compound, symmetry, case, theory, remark, volume [Å³/atom], experiment
B2NP, P3m1, +1% biaxial strain in the (10-10) plane, LDA, -, 9, -
Cu6IrPt, "P4/mmm, No. 123", -, PET-MAD-S 1.6 (machine-learned potential), -, 12, -
AgSbSn, "F-43m, No. 216", +1.5% uniaxial strain along [001], HISS+SOC, -, 26, -
Mo4Ta3, "R3m, No. 160", -, MACE-MPA-0 (machine-learned potential), -, 17, -
ilmenite NiTiO3, R-3, +1.5% uniaxial strain along [1-100], HSE06, not the ground state, 10, unstrained NiTiO3 (R-3): volume = 10.08 Å³/atom (diffraction)
TiTa2Ru, I4/mmm, -, GAM, -, 17, -
Ag3PS4 (silver thiophosphate), "Pmn21, No. 31", -, PBEsol, -, 21, volume = 21.32 Å³/atom (diffraction)
AgAuGa2Se4, I-4, -, PBEsol, -, 24, -
CMo2N3Nb2, "P2/m, No. 10", -, PBEsol, -, 10, -
BiO8SbV2, "P2, No. 3", +3% biaxial strain in the (100) plane, PET-OMat-S (machine-learned potential), -, 19, -
H4K4PdPt, "Cmmm, No. 65", -, r2SCAN, -, 21, -
ordered In0.75Ga0.25P, "P-4m2, No. 115", -, r2SCAN, -, 24, -
Cr2O3, R-3c, -, PBEsol, not the ground state, 10, volume = 9.64 Å³/atom (diffraction)
cubic TiS2, Fd-3m, -, PBEsol, -, 19, TiS2 (C2/m): volume = 39.12 Å³/atom (diffraction)
BrClSr, "P4/nmm, No. 129", 1 + 1 superlattice, PET-MAD-S 1.6 (machine-learned potential), -, 31, -
HgZn3Se3Te, P3m1, -, PBEsol, -, 25, -
HgIn4As4Se, R3m, -, HISS, -, 28, -
ordered RbMg0.5Cd0.5As, "P-4m2, No. 115", -, PBEsol, -, 28, -
S5Sn4, "I4/m, No. 87", +2.4% biaxial strain in the (110) plane, HSEsol, "doubtful: the cells may differ in a second way, such as a distortion that only some of them made, so their differences needn't come from the stated change", 25, -
Pd2RhAl3, P-3m1, -, TM, -, 14, -
ordered Mg0.2Zn0.8Te0.6Se0.4, "P1, No. 1", -, r2SCAN, -, 27, -
ordered Sr0.5Ca0.5LiP, "P-3m1, No. 164", -, r2SCAN, -, 21, -
Sr2IrRhN2, Pmmm, -, r2SCAN, -, 18, -
Cu2Ga2S5, P-3m1, -, optB88-vdW, -, 19, -